compound & space group & case & theory & remark & result & measured \\
\hline
magnesium zinc oxide (Mg$_{5}$ZnO$_{6}$) & P2/m & [001] axis strained by -3.6%, remaining dimensions unchanged & rigid-ion Morse (force field) & - & strain energy 12.43 meV per atom; uniaxial normal stress (compression negative) -11.93 GPa & - \\
fergusonite lutetium tantalate & C2/c & - & PBEsol & - & ΔE relative to P2/c 4.51 meV per atom & - \\
L12 Al$_{3}$Lu & - & - & PBEsol & doubtful & Fermi velocity averaged over the Fermi surface 7.240 10⁵ m/s & - \\
GeSiO4 & C2 & +1.5% uniaxial strain along [100], other dimensions held & PBE & - & strain energy 0.578 meV per atom; uniaxial normal stress (compression negative) 1.022 GPa & - \\
zinc cadmium selenide (ZnCdSe$_{2}$) & P3m1 & - & PBE & - & calculated smallest direct gap 0.644 eV & ZnCdSe2 (alloy, F-43m): band gap = 2.1 eV (experimental value quoted from Adachi's 2009 compilation) \\
sodium lanthanum titanate & Amm2 & - & SevenNet-0+D3(BJ) (machine-learned potential) & without LO-TO splitting & maximum zone-center phonon frequency (no LO-TO splitting) 752 cm-1 & - \\
lead hafnium tin oxide (Pb$_{2}$HfSnO$_{6}$) & P4/mmm & - & PBE & - & conduction-band effective mass 0.28 m0 & - \\
Nb$_{6}$Zn$_{7}$ intermetallic & R$\bar{3}$m & biaxially strained by -1.5% in the (0001) plane & LDA & - & average volume per atom 14 A^3/atom & - \\
Y2CH2 & I-4m2 & - & r2SCAN & - & conduction-band effective mass 1.50 m0 & - \\
lanthanum iridium silicide (LaIrSi$_{3}$) & I4mm & biaxially strained by -1.5% in the (110) plane & SCAN & - & DOS near E$_{F}$ (about ±0.2 eV) 0.303 states/eV per atom & - \\
AuNiPdSn intermetallic & P3m1 & biaxially strained by -3% in the (11$\bar{2}$0) plane, cell otherwise fixed & PBEsol & - & DOS near E$_{F}$ (about ±0.2 eV) 0.471 states/eV per atom; average in-plane normal stress (+ tensile, − compressive) -9.781 GPa & - \\
calcium thallium scandium nitride (CaTlScN$_{2}$) & R3m & - & PBE & - & hole conductivity effective mass (directional harmonic mean) 1.917 m0 & - \\
WTa$_{2}$ intermetallic & P$\bar{3}$m1 & - & LDA & - & average volume per atom 16 A^3/atom & - \\
indium aluminum arsenide (In$_{2}$AlAs$_{3}$) & P$\bar{3}$m1 & - & vdW-DF-cx & - & average volume per atom 22 A^3/atom & - \\
Heusler SnFe$_{2}$Ti & Fm$\bar{3}$m & biaxially strained by -1% in the (001) plane & r2SCAN & - & calculated smallest direct gap 0.369 eV & - \\
manganese telluride & P6$_{3}$/mmc & biaxially strained by +1.5% in the (11$\bar{2}$0) plane & HSE06 & - & total magnetic moment per atom 0.0 Bohr magnetons per atom & - \\
cesium potassium vanadium fluoride (CsK$_{2}$V$_{2}$F$_{9}$) & P6$_{3}$/mmc & - & PBE+U & - & average volume per atom 18 A^3/atom & - \\
ReMoS$_{2}$Se$_{2}$ & - & free-standing 2D crystal, uniaxially strained in-plane by +4.5%, normal to a shortest lattice vector, remaining dimensions unchanged & PBE+SOC & - & DOS near E$_{F}$ (about ±0.2 eV) 0.530 states/eV per atom & - \\
yttrium gallium aluminum nitride (YGa$_{4}$AlN$_{6}$) & P3m1 & - & PET-OMAD-S (machine-learned potential) & - & formation energy -0.8 eV atom⁻¹ & - \\
Li$_{2}$Ca$_{4}$ZnCd intermetallic & R$\bar{3}$m & - & LDA & - & average volume per atom 25 A^3/atom & - \\
strontium iron molybdenum oxide (Sr$_{5}$Fe$_{2}$MoO$_{10}$) & I4/mmm & - & PBE+U & - & cell parameter a 5.449 Å; cell length c 18.13 Å & - \\
L12 PdAu3 & Pm-3m & +3% uniaxial strain along [001] & PET-OMat-S (machine-learned potential) & - & strain energy 2.092 meV per atom; uniaxial normal stress (compression negative) 1.445 GPa & - \\
zinc-blende SiGe & F-43m & - & GFN1-xTB (tight binding) & - & average volume per atom 23 A^3/atom & - \\
magnesium chloride & P$\bar{4}$m2 & - & PBE+D3(BJ) & - & average volume per atom 26 A^3/atom & MgCl2 (P-3m1): volume = 22.68 Å³/atom (diffraction) \\
niobium vanadium carbide (Nb$_{4}$V$_{2}$C$_{3}$) & C2/m & - & PBEsol & - & calculated band gap E$_{g}$ 0.0 eV & - \\
B1 tantalum carbide & - & [111] axis strained uniaxially by +0.75% & PBEsol & - & cell parameter a 4.448 Å; ρ$_{calc}$ 14.56 g/cm^3; mean nearest-neighbour (NN) spacing 2.224 Å; shortest bond length from C to its first coordination sphere 2.224 Å; longest C bond length in the first coordination shell 2.224 Å; average transverse strain -0.217 % & unstrained TaC (Fm-3m): a = 4.45 Å; unstrained TaC (NaCl type, Fm-3m): density = 14.5 g/cm³ (X-ray density) \\
B$_{3}$As$_{2}$Sb & P3m1 & [0001] axis strained uniaxially by -2.4% & HSE06@PBE & - & calculated band gap E$_{g}$ 1.4 eV & - \\
HZO & Pc & - & HSE06@PBE & - & calculated smallest direct gap 6.208 eV & - \\
lanthanum iron oxide (La$_{3}$FeO$_{6}$) & P3m1 & - & PBE & - & formation energy -2.7 eV atom⁻¹ & - \\
Ru7Ni3 & Amm2 & - & PBEsol & doubtful: it includes the strain energy of another functional's geometry & formation energy 0.1 eV atom⁻¹ & - \\
CaIn$_{2}$ intermetallic & P6$_{3}$/mmc & biaxially strained by +1% in the (10$\bar{1}$0) plane & PET-OMat-S (machine-learned potential) & - & strain energy 1.194 meV per atom; average in-plane normal stress (+ tensile, − compressive) 0.677 GPa & - \\
CuPt-type GaInP$_{2}$ & - & - & LDA & - & calculated smallest direct gap 0.543 eV & band gap = 1.85 eV (CuPt-ordered, 298 K, ordered alloy, smallest gap observed) \\